Q: What does vdW-DF-cx give for the (010) face of orthorhombic hafnium titanate [P2₁2₁2] (t_film = 5.1 Å)?
A: The ionization energy is 6.6 eV.

Task: estimate the DFT-PBE result for monoclinic IrPt₂Pd₂Ni₃Si₄ [Pm].
Answer: volume 13 Å³ per atom

Q: What does r²SCAN+SOC give for a (110) slab of PtGa (ca. 10 Å thick, outermost gallium exchanged for germanium)?
A: The work function is 4.9 eV.

When unstrained BaTiO3 (R3m) is measured, a = 5.657, c = 6.957 Å (diffraction).
Q: What does DFT-PBE give for rhombohedral barium titanate (ε_biaxial = -1%, strain plane (0001))?
A: The lattice constant a is 5.691 Å and the lattice constant c is 7.115 Å.

Q: What does DFT-PBEsol give for a neutral Te vacancy in a sheet of Al2TeSe (36-atom cell) (remark: doubtful)?
A: The electron affinity is 4.2 eV.

Q: What does DFT (LDA) give for the (11-20) surface of Ga2Al2PAs3 [R3m] (3.9 Å film)?
A: The surface energy is 0.7 J/m².

Q: What does DFT-PBEsol give for a Cu dopant on a Ni site (Cu_Ni) (7-fold site) in hexagonal CaNi₄PbSi₂ [P6̄m2] (1/16 substitution)?
A: The density of states within about 0.4 eV of the Fermi level is 0.578 states/eV per atom.

Task: estimate the hybrid DFT (HSE06) result for the (100) surface of B2Te5 [I4/m] (3.8 Å film) (remark: doubtful: the cell's symmetry or starting geometry may have kept it from a lower structure).
Answer: work function 5.5 eV